Simulation summary

Calculations on KPt2Pb (R-3m) with r2SCAN+rVV10 yield a cell volume per atom of 27.4 Å^3/atom. Calculations on Ni2FeCl6 (P-31m) with GGA-PBE yield a density ρ of 2.95 g/cm3, a formation energy ΔEcp relative to the most competing phases of 10 meV per atom and a cohesive energy of 3.25 eV per atom. With r²SCAN, we obtain for Pb2Sn3Te5 (R3m) a net magnetic moment μ of 0.00 Bohr magnetons per atom. With r²SCAN, we obtain for Li2CaBeN2 (Pnnm) a cell volume per atom of 11.2 Å^3/atom. Calculations on HfTi2Mo2 (I4/mmm) with GGA-PBE yield a shear modulus of 28 GPa and a Young modulus of 78 GPa. Calculations on K3PS4 (I-43m) with r²SCAN yield a density ρ of 2.08 g/cm3, a formation energy ΔEcp relative to the most competing phases of 43 meV per atom and a cohesive energy of 3.36 eV per atom. Calculations on Fr4TlIBr4 (Cmcm) with r2SCAN+rVV10 yield an E_f of -1.73 eV per atom. Calculations on Mn2TlSbTe (P4mm) with r²SCAN yield a cell volume per atom of 32.8 Å^3/atom. Calculations on HgCdSe2 (P3221) with r²SCAN yield a cell volume per atom of 26.5 Å^3/atom. Experimentally, LuSi2 (P6/mmm) has a volume of 16.44 Å³/atom (diffraction). Calculations on LuSi2 (I41/amd) with GGA-PBE yield a cell volume per atom of 18.6 Å^3/atom. In the lab, MgCr2O4 (Fd-3m) shows a linear thermal expansion coefficient of 7.2 10⁻⁶/K (spinel, mean value). With PET-OMat, quasi-harmonic to first order, on a structure that the potential relaxed and DFT didn't, we obtain for magnesiochromite (MgCr2O4) an αc (300 K, MLIP) of 5.8 ppm/K. With r²SCAN, we obtain for BaCu4S3 (P4/mmm) a net magnetic moment μ of 0.00 Bohr magnetons per atom.